Simulation summary

tetragonal perovskite KNbO₃, -0.75% uniaxial strain along [110] by r2SCAN+D3(BJ)-ATM (remark: doubtful) => hole mass (harmonic mean over directions) 1.484 m_e
YTe (space group P63/mmc) by r2SCAN => volume 29.6 Å³/atom; vs expt.: YTe (Fm-3m): volume = 28.30 Å³/atom (diffraction)